First-principles data

Within DFT (PBEsol), titanium monosilicide in Cmmm (-2% strain applied along the [001] axis) (remark: without LO-TO splitting) is found to have a highest optical phonon frequency at Γ of 379 1/cm.
W2MoO9 in Cmmm was studied in MACE-MPA-0 (machine-learned potential) (remark: without LO-TO splitting), where its highest optical phonon frequency at Γ equals 933 1/cm.
Within PET-MAD-S 1.6 (machine-learned potential), Hg2Zn2Se2TeS in P3m1 (remark: without LO-TO splitting) is found to have a highest optical phonon frequency at Γ of 297 1/cm.
orthorhombic silicon(IV) sulfide in Ibam (+2.4% biaxial strain parallel to (001)) was studied in PBE+D3(BJ) (remark: without LO-TO splitting), where its highest optical phonon frequency at Γ equals 612 1/cm. Experiment gives unstrained SiS2 (bulk chain structure of edge-sharing tetrahedra, Ibam) a highest zone-centre phonon of 630 cm⁻¹ (Raman).
Within PBE+D3(BJ), Hf2ZrSSe5 in P3m1 (remark: without LO-TO splitting) is found to have a highest optical phonon frequency at Γ of 314 1/cm.
ordered Hg0.75Zn0.25Te in P-4m2 (biaxially strained by +2.4% in the (001) plane, cell otherwise fixed) was studied in Stillinger-Weber (force field) (remark: without LO-TO splitting), where its highest optical phonon frequency at Γ equals 246 1/cm.
Ti2TaCu6Pt3 in Pmm2 was studied in EAM (force field) (remark: doubtful: it relaxed to a cell whose proportions differ from the given one's by over 8%; without LO-TO splitting), where its highest optical phonon frequency at Γ equals 287 1/cm.
Zr3Te2S in R32 (+0.8% biaxial strain in the (0001) plane) was studied in BLYP (remark: without LO-TO splitting), where its highest optical phonon frequency at Γ equals 224 1/cm.